DFT results

DFT (PBE) gives Sr<sub>2</sub>TiSnO<sub>6</sub> (Fm-3m) (under biaxial strain of -0.5% in the (110) plane) an average volume per atom of 12.9 Å^3/atom. DFT (PBE) predicts that La<sub>2</sub>ZnTi<sub>3</sub>O<sub>10</sub> (I-4m2) (under an applied pressure of 8 GPa) has an average volume per atom of 11.9 Å^3/atom. PET-MAD-S 1.6 (machine-learned potential) gives Ag<sub>5</sub>FBr<sub>4</sub> (I4/mmm) an average volume per atom of 23.8 Å^3/atom. GFN1-xTB (tight binding) gives wurtzite GaN (P6<sub>3</sub>mc) (under uniaxial strain of +2% in the [1-100] direction) an average volume per atom of 13.1 Å^3/atom. Experiment gives unstrained GaN (P63mc) a volume of 11.52 Å³/atom (diffraction).